- WZ indium monophosphide, biaxially strained by -0.8% in the (11-20) plane: Vashishta (force field) energy relative to the unstrained structure 1.244 meV per atom, ⟨σ_∥⟩ (tension positive) -0.901 GPa
- AtCl₂Li₃ (space group No. 44): DFT-PBEsol static k value 5.7
- InV₂ (space group No. 139): DFT-r2SCAN density of states within about 0.2 eV of the Fermi energy 0.632 states/eV per atom, mean carrier speed at the Fermi energy 3.819 10⁵ m/s
- HfS (space group P63mc): r²SCAN+rVV10 ΔH_f -1.22 eV per atom
- CrSe2 (space group Pa-3): TM net magnetic moment μ 0.71 μB/atom
- MgZrNi2 (space group Fm-3m): DFT-HSE06 (remark: without LO-TO splitting) highest Γ-point phonon frequency 296 1/cm
- LiSe₃Ta (space group No. 161): DFT-PBEsol (remark: doubtful: the cells may differ in a second way, such as a distortion that only some of them made, so their differences needn't come from the stated change) static k value 63.0
- Sr2SnS3Se (space group Ama2): DFT-PBEsol electron effective mass m* 0.37 m_0
- antifluorite Mg2Ge (space group Fm-3m): DFT-r2SCAN calculated E_gap 0.43 eV [expt.: band gap = 0.74 eV (extrapolated to 0 K)]
- stishovite (silicon(IV) oxide) (space group No. 136), ε_[100] = -2%, uniaxial: mBEEF energy relative to the unstrained structure 3.687 meV per atom, uniaxial stress (+ tensile, − compressive) -7.152 GPa
- NbSi₈W₃ (space group No. 47): HSE12s calculated E_gap 0.00 eV
- MoSi₆TaZr (space group No. 3): HISS+SOC calculated E_gap 0.00 eV
- C₂N₂TaZr₃ (space group No. 166), biaxially strained by +1.5% in the (0001) plane: PET-OMat-S (machine-learned potential) (remark: without LO-TO splitting) highest Γ-point phonon frequency 624 1/cm
- Br₃CsPd (space group No. 12): PET-OMat-S (machine-learned potential) ΔH_f -1.09 eV per atom
- Mg2Sc6O (space group Fm-3m): MACE-MPA-0 (machine-learned potential) (remark: without LO-TO splitting) highest Γ-point phonon frequency 331 1/cm
- AlAs₃Ga₃P (space group No. 160): DFT-PBEsol average volume per atom 22.0 Å3/atom